Calculated properties

Task: estimate the LMBJ result for YSbO3 (R3m).
Answer: calculated smallest direct gap 4.880 eV

Q: What does MGGAC give for CsK2I3 (P-3m1)?
A: The calculated smallest direct gap is 5.397 eV.

Task: estimate the HSE12 result for beta-PbO (Pbcm) (+0.5% biaxial strain in the (100) plane).
Answer: calculated smallest direct gap 3.570 eV
Experimentally, unstrained PbO (P4/nmm) has a smallest direct gap of 2.84 eV (300 K, optical absorption).

Task: estimate the HSE result for ScGaAl2N4 (Pmm2) (+2% biaxial strain in the (001) plane, other dimensions held).
Answer: calculated smallest direct gap 3.827 eV

Q: What does DD-RSH-CAM give for orthorhombic SnMg2GeN4 (Pmn21) (-0.5% strain applied along the [100] axis)?
A: The calculated smallest direct gap is 3.348 eV.

Task: estimate the HSE result for monoclinic Ge2Te5 (C2/m).
Answer: calculated smallest direct gap 0.357 eV and hole mass (harmonic mean over directions) 0.056 m_e

Q: What does optB86b-vdW give for orthorhombic Au4Fr4Se3S (Imm2) (at a pressure of 3 GPa)?
A: The calculated smallest direct gap is 1.850 eV.

Q: What does GGA-PBEsol give for monoclinic scandium indium aluminum nitride (ScInAl2N4) (C2/m)?
A: The calculated smallest direct gap is 2.079 eV.

Q: What does HSE06+D3 give for trigonal HfN2O6F2 (P-3m1)?
A: The calculated smallest direct gap is 4.973 eV.

Task: estimate the DD-RSH-CAM+SOC result for monoclinic lithium calcium bromide (Li2CaBr4) (C2/m).
Answer: calculated smallest direct gap 7.583 eV

Task: estimate the HSE result for hexagonal strontium mercury oxide (SrHgO2) (P63/mmc).
Answer: calculated smallest direct gap 4.024 eV

Task: estimate the r²SCAN result for KNaPb2Br6 (R3) (+0.8% uniaxial strain along [1-100]).
Answer: calculated smallest direct gap 3.201 eV

Q: What does LDA give for monoclinic Zn2Cd3STe4 (Cm)?
A: The calculated smallest direct gap is 0.501 eV.

Q: What does LDA give for orthorhombic ordered Sc0.25Al0.75N (Amm2)?
A: The calculated smallest direct gap is 3.099 eV.

Task: estimate the LDA result for MgZn2SeTe2 (P3m1) (+2.4% uniaxial strain along [0001]).
Answer: calculated smallest direct gap 0.390 eV

Q: What does AM05 give for alpha-silver aluminium oxide ((10-10) biaxial strain, ε∥ = +1.5%, ε⊥ = 0)?
A: The calculated smallest direct gap is 2.693 eV.

Q: What does WC give for tetragonal silver lutetium gallium selenide (Ag2LuGaSe4) (I-4)?
A: The calculated smallest direct gap is 1.087 eV.

Task: estimate the HSE result for rhombohedral Al2In2AsSb3 (R3m).
Answer: calculated smallest direct gap 0.422 eV

Task: estimate the LC-ωPBE result for rhombohedral TlCa2IO6 (R3).
Answer: calculated smallest direct gap 9.188 eV

Task: estimate the HSE result for rhombohedral PbZrCaSrO6 (R3).
Answer: calculated smallest direct gap 4.090 eV

Q: What does PBEsol+D3(BJ) give for orthorhombic Al3B2As5 (Imm2)?
A: The calculated smallest direct gap is 0.564 eV.

Task: estimate the HISS+SOC result for trigonal HgCd2SSe2 (P3m1).
Answer: calculated smallest direct gap 1.126 eV and hole mass (harmonic mean over directions) 0.216 m_e

Task: estimate the HSE result for orthorhombic lanthanum gold oxide (LaAuO3) (Ama2).
Answer: calculated smallest direct gap 3.567 eV

Task: estimate the r2SCAN+D3(BJ)-ATM result for scheelite-type ScVO4 (I41/a) (+1% biaxial strain in the (110) plane).
Answer: calculated smallest direct gap 2.715 eV
Experiment gives unstrained ScVO4 (I41/amd) an optical gap of 3.49 eV (77 K, lowest band of the luminescence excitation spectrum).